Calculated properties

V5Mo (space group P-3m1, trigonal), biaxially strained by +1.2% in the (0001) plane
functional: HSE06 hybrid DFT
wavenumber of the lowest-lying optical phonon at the Brillouin zone centre (negative if imaginary): 132.7 1/cm

Ti3AlC (space group Pm-3m, cubic)
functional: OFR2
average volume per atom: 14.3 Å3/atom

TiMo3S5Se3 (space group P3m1, trigonal), keeping the TiSn3S5Se3 lattice
functional: HSE06 hybrid DFT
total magnetic moment per atom: 0.35 μ_B/atom

sphalerite ZnSe
functional: r2SCAN meta-GGA
a-axis length: 5.665 angstrom
density: 5.275 g/cm^3
average nearest-neighbor distance ⟨dNN⟩: 2.453 angstrom
minimum first-shell distance around Zn: 2.453 angstrom
d_max from Zn to its first coordination shell: 2.453 angstrom
lab value: a = 5.667 Å (zinc blende, 300 K), density 5.26 g/cm³ (cubic)

Bi4SOSe2Cl4 (space group Cm)
functional: LAK
remark: doubtful: it includes the strain energy of another functional's geometry
formation energy: -0.87 eV/atom

2H-AlN
functional: MEAM (force field)
remark: without LO-TO splitting
highest phonon wavenumber at q = 0 (without LO–TO splitting): 803 1/cm
lab value: AlN (F-43m): highest zone-centre phonon 646 cm⁻¹ (film, infrared spectroscopic ellipsometry)

Sn4PbSe5 (space group I4/m, tetragonal), at 4 gigapascals
functional: DFT-LDA
wavenumber of the lowest-lying optical phonon at the Brillouin zone centre (negative if imaginary): 47.99 1/cm

SrCaRu2Si2 (space group P4mm)
functional: r2SCAN meta-GGA
mean density of states in a window of roughly ±0.4 eV centred on EF: 0.384 states/eV per atom
highest phonon frequency at q = 0 for the cell used in the calculation: 390.4 1/cm

LiCdPTe4 (space group I-4, tetragonal)
functional: HSE06 hybrid DFT
wavenumber of the lowest-lying optical phonon at the Brillouin zone centre (negative if imaginary): 27.83 1/cm

MoAl4 (space group I4/m, tetragonal), keeping the CoAl4 lattice
functional: r2SCAN meta-GGA
mean density of states in a window of roughly ±0.2 eV centred on EF: 0.576 states/eV per atom

CaLaRhNi (space group Amm2, orthorhombic)
functional: PET-OMat-S (machine-learned potential)
bulk modulus: 51 GPa

Y2AlSi2 (space group Immm, orthorhombic)
functional: LDA (VWN)
mean density of states in a window of roughly ±0.2 eV centred on EF: 0.497 states/eV per atom